{"formula": "magnesite (MgCO₃)", "sg": "R3̄c, No. 167", "xc": "PBE", "computed smallest direct gap [eV]": 5.67}
{"formula": "monoclinic Si₂As₂Te", "sg": "Cc, No. 9", "xc": "HSE06", "computed smallest direct gap [eV]": 1.47}
{"formula": "monoclinic Hg₂PBrCl", "sg": "C2/m, No. 12", "xc": "HSE06", "computed smallest direct gap [eV]": 2.80}
{"formula": "monoclinic Li₂Fe₄O₇", "sg": "P2₁, No. 4", "xc": "HSE06", "computed smallest direct gap [eV]": 3.49, "D_calc [g/cc]": 3.58}
{"formula": "Sr3NiRu2O9", "sg": "P-3c1", "xc": "HSE06", "computed smallest direct gap [eV]": 2.47, "D_calc [g/cc]": 6.15}
{"formula": "trigonal CuCoP₂S₆", "sg": "P3̄1c, No. 163", "xc": "HSE06", "computed smallest direct gap [eV]": 1.44}
{"formula": "trigonal SrGe₂Br₄", "sg": "P3̄m1, No. 164", "xc": "HSE06", "computed smallest direct gap [eV]": 0.24}
{"formula": "NaLiAuBi", "sg": "Amm2", "xc": "PBE", "computed smallest direct gap [eV]": 0.16}
{"formula": "monoclinic Na₂ZnTiO₄", "sg": "C2, No. 5", "xc": "r2SCAN", "computed smallest direct gap [eV]": 4.18}
{"formula": "CsGaCl4", "sg": "I41/a", "xc": "HSE06", "computed smallest direct gap [eV]": 5.88}
{"formula": "LuBiO2Se", "sg": "Cmcm", "xc": "HSE06+D3", "computed smallest direct gap [eV]": 2.90, "D_calc [g/cc]": 9.82}
{"formula": "rhombohedral CuHf₂N₃", "sg": "R3̄m, No. 166", "xc": "HSE06", "computed smallest direct gap [eV]": 2.65}
{"formula": "tetragonal K₂TiBrCl₅", "sg": "I4mm, No. 107", "xc": "HSE06", "computed smallest direct gap [eV]": 3.00}
{"formula": "orthorhombic BiMg₂O₂(PO₄)", "sg": "Cmcm, No. 63", "xc": "HSEsol", "computed smallest direct gap [eV]": 5.04, "D_calc [g/cc]": 5.30}
{"formula": "Cs2MnBr5", "sg": "P4/mmm", "xc": "r²SCAN+U+rVV10", "computed smallest direct gap [eV]": 0.68}
{"formula": "monoclinic Cu₂(OH)F₃", "sg": "Pc, No. 7", "xc": "r²SCANh", "computed smallest direct gap [eV]": 2.97, "D_calc [g/cc]": 4.71}
{"formula": "triclinic K₂S₂O₇", "sg": "P1, No. 1", "xc": "r2SCAN", "computed smallest direct gap [eV]": 6.13}
{"formula": "diopside (CaMgSi₂O₆)", "xc": "HSE06", "computed smallest direct gap [eV]": 6.97, "D_calc [g/cc]": 3.25, "signed distance to the hull of all other phases (positive above) [meV/atom]": -8, "experiment": "density = 3.3 g/cm³ (diopside, approximate value)"}
{"formula": "orthorhombic NaFeF₃", "sg": "Pnma, No. 62", "xc": "r2SCAN", "computed smallest direct gap [eV]": 1.34}
{"formula": "monoclinic SrGe(BO₃)₂", "sg": "P2₁/c, No. 14", "xc": "r2SCAN", "computed smallest direct gap [eV]": 5.18}
{"formula": "Bi2O2S", "sg": "P-3m1", "xc": "HSE06", "computed smallest direct gap [eV]": 2.84}
{"formula": "monoclinic Sr₃CaSiI₄", "sg": "C2/m, No. 12", "xc": "HSE06", "computed smallest direct gap [eV]": 0.87}
{"formula": "Sc2Cm4O9", "sg": "C2/m", "xc": "HSE06", "computed smallest direct gap [eV]": 4.47}
{"formula": "orthorhombic Cs₂KOsO₆", "sg": "Fmm2, No. 42", "xc": "HSE06", "computed smallest direct gap [eV]": 2.89, "D_calc [g/cc]": 5.15}
{"formula": "tetragonal SrAg₂SiTe₄", "sg": "I4̄2m, No. 121", "xc": "HSEsol", "computed smallest direct gap [eV]": 0.38, "D_calc [g/cc]": 5.84}
{"formula": "tetragonal CuInTe₂", "sg": "I4̄2d, No. 122", "xc": "HSE06+D3", "computed smallest direct gap [eV]": 1.21, "D_calc [g/cc]": 6.21, "signed distance to the hull of all other phases (positive above) [meV/atom]": -36, "experiment": "band gap = 0.95 eV (chalcopyrite, 298 K), density = 6.1 g/cm³ (chalcopyrite)"}
{"formula": "VO", "sg": "P63/mmc", "xc": "PBE+U", "computed smallest direct gap [eV]": 2.01}
{"formula": "orthorhombic K₃PdP₂I", "sg": "Cmmm, No. 65", "xc": "HSE06", "computed smallest direct gap [eV]": 1.71}
{"formula": "rhombohedral LuCu₃S₃", "sg": "R3̄, No. 148", "xc": "HSE06", "computed smallest direct gap [eV]": 2.46, "D_calc [g/cc]": 6.28, "signed distance to the hull of all other phases (positive above) [meV/atom]": -3, "experiment": "LuCu3S3 (trigonal, P-3): band gap = 1.5 eV (thermal gap from conductivity), density = 6.4 g/cm³ (X-ray density)"}
{"formula": "tetragonal CsTlTe₂", "sg": "I4/mcm, No. 140", "xc": "HSE06", "computed smallest direct gap [eV]": 1.67, "D_calc [g/cc]": 5.89, "signed distance to the hull of all other phases (positive above) [meV/atom]": 13}
{"formula": "cubic CoCl₂", "sg": "Fd3̄m, No. 227", "xc": "r²SCAN+rVV10", "computed smallest direct gap [eV]": 1.31, "experiment": "CoCl2 (R-3m): optical gap = 3.35 eV (single crystal, charge-transfer absorption edge)"}
{"formula": "Ba2CdBeTe4", "sg": "I-42m", "xc": "HSE06", "computed smallest direct gap [eV]": 1.64}